DFT results

Task: estimate the mBEEF result for Ca2ScAg3 (space group P4/mmm).
Answer: E_form -0.36 eV per atom

Task: estimate the HSE12s+SOC result for ScZrNi4Al2 (space group P-6m2, no. 187).
Answer: theoretical band-gap energy 0.00 eV

Q: What does HSE03 give for RbNa4AuP2 (space group R-3m, no. 166)?
A: The theoretical minimum direct energy gap is 1.220 eV, the hole conductivity effective mass (directional harmonic mean) is 0.580 m₀, the GH is 11.48 GPa, the polycrystalline Young's modulus (Hill) is 29.16 GPa, the elastic constant C11 is 53.12 GPa and the elastic constant C12 is 21.81 GPa.

Task: estimate the r²SCAN result for TiRu2Sn (space group Fm-3m, no. 225) (on the lattice of ZrRu2Sn).
Answer: average nearest-neighbor distance 2.788 Å and avg. NN distance at the Ti site (8 neighbors) 2.788 Å

Q: What does MACE-MPA-0 (machine-learned potential) give for In2MnZnF6 (space group Fm-3m, no. 225) (-2% biaxial strain in the (110) plane)?
A: The minimum optical phonon frequency ω_min at the Γ point (imaginary modes negative) is 21.04 cm^-1.

Task: estimate the LDA result for W3SnS7Se (space group P3m1).
Answer: mean density of states in a window of roughly ±0.4 eV centred on EF 0.093 states/eV per atom

Q: What does optB86b-vdW give for YAuAgAl (space group F-43m, no. 216) (on the lattice of YAuAgIn)?
A: The mean density of states in a window of roughly ±0.2 eV centred on EF is 0.425 states/eV per atom and the ⟨vF⟩ is 6.798 10⁵ m/s.

Task: estimate the GGA-PBEsol result for wurtzite GaP (space group P63mc) (-1.5% biaxial strain in the (10-10) plane) (remark: doubtful).
Answer: mean high-frequency relative permittivity 10.30 and directionally averaged long-wavelength refractive index 3.209
Experiment gives unstrained GaP (F-43m) a refractive index of 3.209 (at 775 nm). Experiment gives unstrained GaP (zincblende, F-43m) an electronic permittivity of 9.11 (300 K, derived from refractive index data).

Task: estimate the GGA-PBEsol result for MgCdHf2O6 (space group Amm2, no. 38).
Answer: hole conductivity effective mass (directional harmonic mean) 0.817 m₀ and max. Γ phonon freq. (computed cell) 684.7 cm^-1

Task: estimate the r²SCAN result for 3R-YCuO2 (-2% uniaxial strain along [11-20]) (remark: without LO-TO splitting).
Answer: maximum zone-center phonon frequency (no LO-TO splitting) 682 cm^-1

Q: What does optB88-vdW give for SrAuCuSi2 (space group I-4m2, no. 119)?
A: The E_form is -0.43 eV per atom.

Q: What does AM05 give for CoPdCu2N (space group P4/mmm, no. 123) (-1.5% biaxial strain in the (001) plane)?
A: The cell volume per atom is 10.7 Å³/atom.